Calculated properties

trigonal HfSiC2 (P3m1), neutral carbon vacancy (V_C) (site 4 of 6), 36-site supercell; DFT (r2SCAN); mean outward shift of the defect site's first shell of neighbours: -0.068 Å; largest shift of a host atom: 0.087 Å
corundum-type In2O3 (R-3c), (0001) surface, 7.4 Å film; PBE+D3(BJ); electron affinity: 5.16 eV [experiment: In2O3 (Ia-3): electron affinity 4.5 eV]
tetragonal lutetium dihydride (I4/mmm), yttrium incorporated on the lutetium sublattice (Y_Lu), -2% (001) epitaxial strain, dopant fraction 1/8; DFT-PBEsol; density of states within about 0.4 eV of the Fermi level: 0.195 states/eV per atom
rhombohedral PtNiCuAl3 (R3m), lead incorporated on the platinum sublattice (Pb_Pt), dopant: Pb, 14.3%; DFT (r2SCAN); lattice constant a: 4.069 Å; lattice constant c: 20.23 Å; mean distance from the doped site to its 8 nearest neighbours: 2.730 Å; change in volume per atom: 2.091 %
orthorhombic ordered Zr0.75Hf0.25Se2 (Pmm2), isolated sheet, 2-layer-thick film; HSE06@PBE (remark: doubtful); electron affinity: 4.62 eV
TiTa2NbO8 (C2/m); DFT (r2SCAN); density of states within about 0.4 eV of the Fermi level: 0.507 states/eV per atom
tetragonal ordered AgGa0.5Al0.5Se2 (I-4), germanium incorporated on the gallium sublattice (Ge_Ga), substitution level 1/4; SevenNet-0 (machine-learned potential); substitution energy: 1.08 eV
InAlPSb (R3m), (11-20) surface, 4.2 Å film; DFT-PBEsol; ionization potential: 5.26 eV
monoclinic ordered In0.2Ga0.8Sb (Cm), neutral antisite gallium on the antimony sublattice (Ga_Sb) (site 5 of 5), 30-site supercell; DFT-PBE; mean outward shift of the defect site's first shell of neighbours: -0.189 Å; largest shift of a host atom: 0.240 Å
phenacite-type germanium(IV) nitride (0001), 6.2 Å thick film; WC; ionization potential: 6.05 eV
monoclinic zinc(II) sulfide (Cm), neutral sulfur interstitial (S_i), 30-atom cell, Zn-rich growth conditions; AM05 (remark: doubtful: it includes the strain energy of another functional's geometry); defect formation energy: 3.99 eV
Ta2W3Mo (Cmm2), (010) surface, 9.1 Å film; optB88-vdW; work function: 4.97 eV
HfGa2-type TiAl2 (001), 6.0 Å thick film; DFT (LDA); mean distance to the nearest neighbour: 2.692 Å; distance between the film's outermost nuclei: 4.157 Å; shortest distance between two atoms: 2.655 Å
α-tin(II) selenide, isolated sheet, 4-layer-thick film; rev-vdW-DF2; electron affinity: 3.86 eV [experiment: SnSe (orthorhombic (GeS-type, Pnma)): electron affinity 4.03 eV ((100) face, photoemission plus optical absorption)]
theta-aluminium oxide (100), 5.8 Å thick film; DFT (LDA); calculated smallest direct gap: 4.157 eV [experiment: bulk Al2O3 (sapphire, R-3c): band gap 9.0 eV (300 K)]
α-zinc dichloride (110), 8.3 Å thick film; HSE06@PBE; calculated band gap: 5.19 eV
rhombohedral ditantalum carbide (R-3m); DFT-PBEsol; density of states within about 0.2 eV of the Fermi level: 0.609 states/eV per atom; mean Fermi velocity: 3.843 10⁵ m/s
SnGeSSe (R3m), (11-20) surface, 8.0 Å film; DFT (LDA); calculated band gap: 0.86 eV
trigonal Ca2Mg2CdCuS6 (P31m); DFT-PBE; energy of formation: -1.14 eV per atom
tetragonal LuOs2Si2 (100) (I4/mmm), 6.2 Å thick film; PET-OMAD-S (machine-learned potential); surface energy: 2.48 J/m²
hexagonal tungsten disulphide (P6_3/mmc), neutral sulfur vacancy (V_S), -1.5% biaxial strain in the (0001) plane, 24-atom supercell; HSE06@PBE; calculated widest gap near the Fermi level: 1.088 eV; calculated gap between filled and empty levels: 1.088 eV [experiment: undoped WS2 (P63/mmc): band gap 1.4 eV (bulk, indirect)]
B27 iron monoboride (001), 8.0 Å thick film; DFT (LDA); work function: 4.87 eV [experiment: FeB (Pnma): work function 3.6 eV]
orthorhombic HfZr3NbC3N2 (Imm2); PET-MAD-S 1.6 (machine-learned potential); transverse speed of sound in a polycrystal: 4.374 km/s; elastic Debye temperature: 624.7 K
Ga6Se5S, isolated sheet; HSE06@PBE (remark: doubtful); electron affinity: 3.44 eV
tetragonal ordered Hg0.5Zn0.5Te (P-4m2), neutral zinc vacancy (V_Zn), pure-element reservoirs, 32-atom supercell; PET-OMat-S (machine-learned potential); defect formation energy: 1.73 eV
3R-indium(II) selenide, isolated sheet, 3-layer-thick film; DFT (LDA); calculated smallest direct gap: 0.677 eV [experiment: bulk InSe (rhombohedral, R3m): smallest direct gap 1.35 eV]
monoclinic NaBiO2 (001) (P2_1/m), 19.4 Å thick film; HSEsol (remark: doubtful: the cells may differ in a second way, such as a distortion that only some of them made, so their differences needn't come from the stated change); ionization potential: 4.85 eV
monoclinic ordered Ga0.5Al0.5Sb (C2/m), neutral interstitial hydrogen atom (H_i), pure-element reservoirs, 32-atom supercell; DFT (r2SCAN); defect formation energy: 0.64 eV
tetragonal ordered ZrGe0.5Si0.5O4 (I-4); DFT-PBE; density: 5.459 g/cm³; mean distance to the nearest neighbour: 1.801 Å; lattice constant a: 4.844 Å; lattice constant c: 10.66 Å; mean distance from Zr to its 8 nearest neighbours: 2.226 Å
Mg2ZnO3 (Immm), (001) surface, 9.1 Å film; hybrid DFT (HSE06); calculated smallest direct gap: 2.756 eV
MgGeBr6, isolated sheet; DFT-PBE; ionization potential: 7.16 eV
trigonal AuCuSn2 (11-20) (P-3m1), 6.5 Å thick film; PET-MAD-S 1.6 (machine-learned potential); surface energy: 0.83 J/m²